We ran vdW-DF2 on MgRh4Ga3 [Cmmm] and found that its N(E) within ~0.2 eV of E_F is 0.180 states/eV per atom. When ordered Si₀.₅Ge₀.₃Sn₀.₂ [Cm, no. 8] is calculated with LDA (remark: doubtful: it includes the strain energy of another functional's geometry), the formation energy from the elements is 0.07 eV per atom. When C6H5FN2 [P-1] (at 4 GPa) is calculated with r2SCAN+D3(BJ), the volume is 8.3 Å3/atom. We ran PBEsol on ordered LiMg₀.₅Cd₀.₅As [P4̄m2, no. 115] and found that its hole effective mass (harmonic mean over directions) is 0.164 m_e, its shear modulus (VRH average) is 34.78 GPa, its E_Hill is 84.95 GPa, its elastic constant C11 is 99.71 GPa and its elastic constant C12 is 24.04 GPa. When ilmenite-type ZnSnO₃ (+1% strain applied along the [0001] axis) is calculated with PBEsol, the volume is 11.5 Å3/atom. We ran vdW-DF3-opt2 on ordered Ge₀.₁₂₅Si₀.₈₇₅ [R3̄m, no. 166] ((0001)-plane biaxial strain: +0.8%) and found that its volume is 22.5 Å3/atom. When Ti₃Pd₅ [P4/mmm, no. 123] (-1.2% strain applied along the [100] axis) is calculated with r2SCAN, the volume is 15.3 Å3/atom. When ZnInPTe [R3m, no. 160] is calculated with PBEsol, the hole effective mass (harmonic mean over directions) is 0.142 m_e. When HfTiRuNi [P4mm] is calculated with SevenNet-l3i5 (machine-learned potential), the formation energy from the elements is -0.60 eV per atom. When NiWO₄ [P2/c, no. 13] ((010)-plane biaxial strain: +2%, cell clamped out of plane) is calculated with PBEsol, the computed energy gap is 0.36 eV. Experimentally, unstrained NiWO4 (monoclinic wolframite, P2/c) has a band gap of 3.0 eV (powder, 300 K, optical absorption). We ran N12 on Cr₆FeCoB₄ [Amm2, no. 38] ((001)-plane biaxial strain: -1.6%) and found that its computed energy gap is 0.00 eV. We ran OFR2 on CuInSn2O6 [R3] (+1% uniaxial strain along [11-20]) (remark: doubtful: the average over energy may be far from the value at the Fermi level itself, and can even change the other way) and found that its N(E) within ~0.2 eV of E_F is 0.723 states/eV per atom. When Mg₅CoNi₂O₈ [P4/mmm, no. 123] is calculated with OFR2 (remark: not the ground state), the magnetization M is 0.38 Bohr magnetons per atom. When MnCoP₂ [P4/mmm, no. 123] (under an applied pressure of 6 GPa) is calculated with r2SCAN, the θ_D from the mean sound velocity is 570.1 K. When Sr₂NiAuAl₄ [Amm2, no. 38] ((001)-plane biaxial strain: -3%) is calculated with r2SCAN (remark: doubtful), the E_strain is 19.93 meV per atom. When TiCdMg₂ [P4/mmm, no. 123] is calculated with BEEF-vdW, the volume is 20.2 Å3/atom.